Calculated properties

Q: What does SevenNet-0 (machine-learned potential) give for Zr2CoSi2 (space group C2/m, monoclinic) (+1.5% uniaxial deformation along [001])?
A: The atomic volume is 16 Å³/atom.

Task: estimate the PBEsol result for potassium trisulfide (space group Cmc2_1, orthorhombic) (+0.8% uniaxial deformation along [100]).
Answer: elastic strain energy 0.137 meV/atom and uniaxial normal stress (compression negative) 0.249 GPa

Task: estimate the r2SCAN+D3(BJ) result for MgSc4Ag2Zn (space group R-3m, rhombohedral).
Answer: DOS within ~0.2 eV of EF 0.803 states/eV per atom

Task: estimate the PET-OMat-S+D3(BJ) (machine-learned potential) result for C4H8CuN2O4 (space group P21/c) (at 2 GPa).
Answer: atomic volume 8 Å³/atom
In the lab, C4H8CuN2O4 (P21/c) at ambient pressure shows a volume of 8.43 Å³/atom (298 K, diffraction).

Task: estimate the r2SCAN result for MnIn2S2Se2 (space group C2, monoclinic) (up-up-down spin configuration).
Answer: theoretical bandgap energy 1.5 eV

Q: What does LDA give for NbZn2Al (space group P4/mmm, tetragonal)?
A: The DOS within ~0.2 eV of EF is 0.230 states/eV per atom and the mean carrier speed at the Fermi energy is 6.750 10⁵ m/s.

Q: What does PET-MAD-S 1.6 (machine-learned potential) give for Pd4Au5 (space group C2/m, monoclinic)?
A: The lowest zone-center optical phonon frequency (negative if imaginary) is 57.00 1/cm.

Task: estimate the PBEsol result for SrHOF (space group P6_3mc, hexagonal) (+1.5% [1-100]/[11-20] shear strain).
Answer: elastic strain energy 0.180 meV/atom and τ 0.292 GPa

Task: estimate the PBEsol result for RhNiCu3Al5 (space group P4mm, tetragonal) (ε_biax = +1% in the (100) plane).
Answer: theoretical bandgap energy 0.0 eV

Task: estimate the PBEsol result for CuScS2 (space group P-4m2, tetragonal) (lattice parameters set to CuInS2 values).
Answer: photon energy at which the absorption coefficient reaches 10 μm⁻¹ 1.999 eV, reflectance at 589 nm 41.13 %, n(589 nm) 4.408, k (589 nm) 0.839, n(193 nm) 1.844 and k (193 nm) 1.529

Q: What does TASK give for NbRu5CoAl5 (space group I-4m2)?
A: The DOS within ~0.4 eV of EF is 0.503 states/eV per atom.

Task: estimate the PBEsol result for Y2Sc2InN5 (space group C2/m, monoclinic) (remark: doubtful).
Answer: conduction-band effective mass 0.31 m₀

Q: What does r2SCAN+rVV10 give for Sn3Bi6Te11Se (space group Cm, monoclinic)?
A: The ΔHf is -0.3 eV per atom.

Task: estimate the PBEsol result for SrMgLi2Ga2 (space group P-3m1, trigonal).
Answer: DOS within ~0.2 eV of EF 0.465 states/eV per atom

Task: estimate the PBEsol result for ErCoC (space group P4_2/mmc, tetragonal) (-0.8% uniaxial deformation along [100]).
Answer: net spin moment 1.1 μB per atom

Task: estimate the GFN1-xTB (tight binding) result for InAs (space group Pa-3).
Answer: atomic volume 24 Å³/atom
When InAs (F-43m) is measured, the volume is 27.79 Å³/atom (diffraction).

Q: What does PET-OMat-S (machine-learned potential) give for Rh2ZnNiBi8 (space group I4/mmm, tetragonal) (remark: without LO-TO splitting)?
A: The maximum zone-center phonon frequency (no LO-TO splitting) is 124 1/cm.

Task: estimate the r2SCAN+D3(BJ) result for C32H34N2O2S2 (space group P-1, triclinic) (under 4.5 GPa pressure) (remark: doubtful: two programs disagree under rVV10).
Answer: hole effective mass (harmonic mean over directions) 4.934 m₀

Q: What does LDA give for hafnium nitride (space group P6_3/mmc, hexagonal) (remark: doubtful: the k-mesh, or the interpolation on it, may be too coarse)?
A: The DOS within ~0.2 eV of EF is 0.262 states/eV per atom and the mean carrier speed at the Fermi energy is 5.262 10⁵ m/s.

Task: estimate the HSE06 result for NaGeBiTe3 (space group P3m1) (+2% uniaxial strain along [0001]).
Answer: theoretical bandgap energy 1.4 eV

Q: What does r2SCAN give for HfZrPt2AlBi (space group I-4, tetragonal) (-2% uniaxial deformation along [001])?
A: The atomic volume is 21 Å³/atom.

Q: What does HSE06 give for KSmO2 (space group R-3m)?
A: The theoretical bandgap energy is 0.0 eV.

Task: estimate the PBEsol result for Ca3Fe2O5Cl2 (space group I4/mmm, tetragonal).
Answer: DOS within ~0.4 eV of EF 0.425 states/eV per atom, spin polarization ratio near the Fermi energy -40.76 % and maximum spin magnetic moment on a single atom 2.744 Bohr magnetons

Task: estimate the PBEsol result for Au8Zn2Al (space group C2/m, monoclinic) (remark: without LO-TO splitting).
Answer: maximum zone-center phonon frequency (no LO-TO splitting) 240 1/cm